KLiGeCl6 [No. 216] was studied in r²SCANh, where its calculated Eg equals 3.06 eV.
Within HSE06, Sc2S [No. 194] (same cell size and shape as Sc2Se) is found to have a calculated Eg of 0.00 eV.
Zn3Se2Te [No. 44] was studied in LC-ωPBE, where its calculated Eg equals 6.69 eV.
Within HISS, AuCuIn2Te4 [No. 121] is found to have a calculated Eg of 0.81 eV.
Within PBEsol, TaCuAl [P-62m] (on the lattice of TaIrAl) is found to have a calculated Eg of 0.00 eV.
Within PBEsol, LiCuGa2Se4 [No. 82] (-0.75% axial strain in the [110] direction) is found to have a calculated Eg of 0.95 eV.
Within r²SCAN+rVV10, Ta8Ni3C [No. 89] is found to have a calculated Eg of 0.00 eV.
InSeI (indium selenoiodide) [No. 12] was studied in vdW-DF3-opt1 (remark: doubtful: it relaxed to a cell whose proportions differ from the given one's by over 8%), where its calculated Eg equals 0.85 eV.
LaPdGeP [No. 129] was studied in HSE12s+SOC, where its calculated Eg equals 0.00 eV.
HfSnS4 [No. 82] was studied in GW (G0W0 from HSE06), where its calculated Eg equals 3.30 eV.
Rb2Na2TiSe4 [No. 21] was studied in DD-RSH-CAM+SOC, where its calculated Eg equals 4.26 eV.
Within PBEsol+DMFT, LaRuGe2 [No. 166] (same cell size and shape as LaNiGe2) is found to have a calculated Eg of 0.00 eV.
Within PBEsol+D3(BJ), ordered Cs0.5K0.5MgSb0.25As0.75 [No. 107] (+1.5% (001) biaxial strain) is found to have a calculated Eg of 1.19 eV.
SrZnAsF [No. 129] was studied in r²SCAN+rVV10, where its calculated Eg equals 1.05 eV.
ordered Ta0.5Nb0.5C [No. 141] was studied in LDA, where its calculated Eg equals 0.00 eV.
Within SCAN+rVV10, Ba2ScAuO4 [No. 123] is found to have a calculated Eg of 2.13 eV.
Within HSE06, MgCuGaSe3 [No. 8] is found to have a calculated Eg of 1.35 eV.
Within TASK, Cs2ZnF4 [No. 139] is found to have a calculated Eg of 7.16 eV.
Within DD-PBE0, Ga2SSe2 [No. 44] is found to have a calculated Eg of 2.43 eV.
Mg3BN3 (magnesium boron nitride) [No. 123] (-2% (001) biaxial strain) was studied in PBEsol, where its calculated Eg equals 0.38 eV.
LiO (lithium peroxide) [No. 189] was studied in LAK, where its calculated Eg equals 2.65 eV. Experiment gives LiO (P63/mmc) an optical gap of 3.0 eV (powder, 295 K, UV/Vis diffuse reflectance).
Si4CGe3 [No. 115] was studied in MS2, where its calculated Eg equals 0.00 eV.
Within HSE06, LaPtSi [No. 109] (-1.5% (001) biaxial strain) is found to have a calculated Eg of 0.00 eV. Measurements on unstrained LaPtSi (tI12, I41md) find a band gap of 0 eV (a metal, no gap).
Within LAK, SrAgCuSi2 [F222] is found to have a calculated Eg of 0.00 eV.
Within HSE06+D3(BJ), ordered ZrS0.5SeTe0.5 [No. 6] (remark: doubtful: the gap is so narrow that the bands may be crossed or inverted) is found to have a calculated Eg of 0.05 eV.
Within HSE06, CaCu2P4 [No. 139] is found to have a calculated Eg of 0.00 eV.
Within HSE06, Ba2CaAl [No. 123] is found to have a calculated Eg of 0.00 eV.
Within HSE06, ordered In0.5Al0.5BN2 [No. 6] is found to have a calculated Eg of 3.50 eV.
BeLiAgGeS4 [No. 82] was studied in HSE06, where its calculated Eg equals 2.39 eV.
Within HSE06, Re2Al [I4/mmm] is found to have a calculated Eg of 0.00 eV.
Cd3S2Se [No. 157] was studied in GLLB-SC, where its calculated Eg equals 1.98 eV.
Within HSE06, RbCsAg2Te2 [C2/m] is found to have a calculated Eg of 1.32 eV.